crystal	space group	system	method	result	measured
CsNaS	P4/nmm	-	HSE	average volume per atom 30 Å^3/atom	volume 30.43 Å³/atom (diffraction)
LiCaRuGa3	R3m, #160	+0.75% biaxial strain in the (0001) plane	OFR2	DOS within ~0.2 eV of EF 0.622 states/eV per atom	-
BaSeI	Immm, #71	-	GGA-PBEsol	theoretical minimum direct band gap 2.069 eV	-
Rb2CaBrClI2	Immm, #71	-	r²SCAN	harmonic average of the effective mass of holes over crystal directions 1.445 m_0; ω_max(Γ) of the simulation cell 282.0 cm-1	-
Rb3AgF4	Immm, #71	-	r²SCAN	static dielectric constant κ 6	-
TaMo2Pt	P42/mmc, #131	-	GGA-PBEsol	DOS within ~0.2 eV of EF 1.095 states/eV per atom; Voigt–Reuss–Hill shear modulus 97.17 GPa; Hill Young's modulus EH 260.5 GPa; c11 519.0 GPa; c12 162.1 GPa; c13 151.8 GPa	-
NaLi2AuI4	I-42m, #121	-	WC	lowest zone-center optical phonon frequency (negative if imaginary) 11.05 cm-1	-
TiNiCuAl	F-43m	-0.5% biaxial strain in the (001) plane	vdW-DF-C09	DOS within ~0.2 eV of EF 0.507 states/eV per atom; mean carrier speed at the Fermi energy 3.140 10⁵ m/s; strain-induced change in total energy 0.321 meV atom⁻¹; average in-plane stress (tensile positive) -0.779 GPa	-